Simulation summary

| formula | space group | system | theory | remark | result | experiment |
|---|---|---|---|---|---|---|
| Mg3HgS3Se | Cm, no. 8 | - | DD-r2SCANH | - | computed energy gap 3.17 eV | - |
| RbHgF | P4/nmm, no. 129 | - | B3PW91 | - | computed Eg^dir 2.874 eV | - |
| GaN | P4_2/mnm, no. 136 | at 4 GPa | HSEsol | - | computed energy gap 3.25 eV | GaN (hexagonal, P63mc) at ambient pressure: band gap = 3.44 eV (298 K) |
| MnAl4 | Im-3m | on the lattice of MnGa4 | GGA-PBEsol | - | net magnetization 0.00 Bohr magnetons per atom | - |
| Mg3NiO4 | Pm-3m, no. 221 | +3% uniaxial strain along [110], other dimensions held | r2SCAN+rVV10 | - | net magnetization 0.00 Bohr magnetons per atom | - |
| wurtz-stannite MgCu2SiSe4 | - | - | r2SCAN+D3(BJ)-ATM | - | volume per atom 21.7 Å^3/atom | volume = 21.98 Å³/atom (293 K, diffraction) |
| CdZn3W4O16 | P2 | -1% biaxial strain in the (100) plane | r2SCAN+D3(BJ)-ATM | - | ε∞ (isotropic average) 4.833; mean long-wavelength refractive index 2.198 | - |
| MgHfF6 | R-3, no. 148 | - | revPBE0+SOC | - | volume per atom 16.2 Å^3/atom | - |
| Mg5PdAl | P4/mmm, no. 123 | - | PET-OMat-S (machine-learned potential) | - | elastic tensor component C44 37.77 GPa; isotropic Poisson ratio (VRH) 0.293; aggregate compressional wave velocity VP 5.424 km s⁻¹; transverse wave speed cT in a polycrystalline solid 2.935 km s⁻¹; θD from the mean sound velocity 355.2 K | - |
| Li2Mg2SbBi | P4mm | - | GGA-PBEsol | without LO-TO splitting | highest phonon wavenumber at q = 0 (without LO–TO splitting) 306 cm^-1 | - |
| SnPbGe4S2Te4 | Cm, no. 8 | +1.5% biaxial strain in the (001) plane | r²SCAN | - | E_strain 1.753 meV per atom; avg. in-plane stress (+ = tension) 0.664 GPa | - |
| BaZrAsPO8 | Cm, no. 8 | - | HSE06+BSE | - | binding energy of the lowest Q = 0 exciton 1.207 eV; excitation energy of the lowest-lying bright excitonic state 4.773 eV; index of refraction at 589 nm (excitons included) 1.841 | - |
| Cd4TeS3 | P-43m | - | HSE06 | - | computed energy gap 1.64 eV | - |
| TaRuIrRh | Pmmm, no. 47 | - | PET-OMat-S (machine-learned potential) | without LO-TO splitting | highest phonon wavenumber at q = 0 (without LO–TO splitting) 200 cm^-1 | - |
| BeSe | P4/nmm | - | r2SCAN+D3(BJ) | - | volume per atom 18.4 Å^3/atom | - |
| MgZnIn2F6 | Fm-3m, no. 225 | - | DD-PBE0 | - | computed energy gap 4.44 eV | - |
| Fe3Se4 | Fd-3m, no. 227 | - | r²SCAN | not the ground state | electronic density of states near the Fermi level (within about 0.4 eV) 0.981 states/eV per atom; near-EF spin polarization -24.10 %; largest atomic spin magnetic moment 3.276 Bohr magnetons | Fe3Se4 (monoclinic, pseudo NiAs type, C2/m): ordered moment = 2.89 μB (powder, for Fe, 4.2 K, Fe(1) site, 2(c), neutron diffraction) |
| GeFBr | C2/m, no. 12 | - | HSE06+BSE | - | binding energy of the lowest Q = 0 exciton 0.522 eV; index of refraction at 589 nm (excitons included) 2.301 | - |
| BaNiO3 | P6_3mc, no. 186 | -1% biaxial strain in the (0001) plane | GGA-PBEsol | - | lowest zone-center optical phonon frequency (negative if imaginary) 35.47 cm^-1 | - |
| Ir2CuPtAl4 | C222, no. 21 | - | GGA-PBEsol | - | lowest zone-center optical phonon frequency (negative if imaginary) 82.74 cm^-1 | - |
| ZnIn2HfO6 | R3, no. 146 | on the lattice of ZnIn2GeO6 | GGA-PBEsol | without LO-TO splitting | highest phonon wavenumber at q = 0 (without LO–TO splitting) 717 cm^-1 | - |
| Mo5RuRhAl | Pmm2 | - | GGA-PBEsol | - | computed energy gap 0.00 eV | - |
| NiAlSb | F-43m, no. 216 | - | GGA-PBEsol | - | lowest zone-center optical phonon frequency (negative if imaginary) 205.1 cm^-1 | - |
| GeSi2 | Imma, no. 74 | -1% uniaxial strain along [010] | GFN1-xTB (tight binding) | - | E_strain 0.821 meV per atom; tension-positive uniaxial stress -1.165 GPa | - |